- BaTa2O3(PO4)2 [R-3c]: Boltzmann equation in r2SCAN wave-like tunneling fraction of the lattice thermal conductivity at room temperature from the Boltzmann transport equation with r2SCAN 21.39 %, maximum-to-minimum directional phonon thermal conductivity ratio at room temperature from the r²SCAN functional 1.59, lattice thermal conductivity along the least conductive direction at room temperature (r2SCAN) 1.29 W/(m·K), mode-averaged phonon linewidth normalized by frequency at room temperature with the r2SCAN meta-GGA 3.1 %, average κL at room temperature (BTE, r2SCAN) 1.80 W/(m·K)
- Fe5B2(20-1) slab [C2/c]: DFT-r2SCAN E_surf 2.54 J m-2
- Pm2Au5 [Ibam]: DFT-r2SCAN mass per unit volume 13.82 g/cm^3, energy above the convex hull of competing phases 37 meV per atom, Fermi-level density of states 0.49 per eV per atom
- Ag3AuTe2 [I4132]: r2SCAN's bands fitted to HSE06's (with spin-orbit coupling) HSE06+SOC band gap of the bands used 0.44 eV
- monoclinic Ba2MgSi2O7: r2SCAN+rVV10 volume 14.7 A^3/atom
- Cd3In2S6 [R3]: r2SCAN+rVV10 magnetization M 0.00 Bohr magnetons per atom
- SnS [Pnma], temperature: 300: Boltzmann equation in PET-MAD, on a structure that the potential relaxed and DFT didn't average lattice thermal conductivity at room temperature from the Boltzmann transport equation with a machine-learned potential 2.27 W/(m·K), highest principal lattice thermal conductivity at room temperature from the Peierls–Boltzmann equation with a machine-learned force field 4.04 W/(m·K), min. principal κL (300 K, BTE, MLIP) 0.961 W/(m·K), max-to-min anisotropy ratio of the phonon thermal conductivity at room temperature from BTE calculations with a machine-learned force field 4.21, isotopically pure mean κL at room temperature (MLIP, BTE) 2.31 W/(m·K), mean ratio of phonon linewidth to phonon frequency at room temperature from the Boltzmann equation with MLIP force constants 2.42 % [lab value: thermal conductivity = 1.23 W/(m K) (polycrystal, 295 K, less the electrons' part, laser flash)]
- wurtzite LiCl, temperature: 300, grain: 20, mass of: Li, mass: 35.5: Boltzmann equation in r2SCAN, with Li's mass set to 35.5 mean fractional linewidth ⟨Γ/ω⟩ at room temperature from the phonon BTE (r2SCAN, one element assigned a different mass) 2.75 %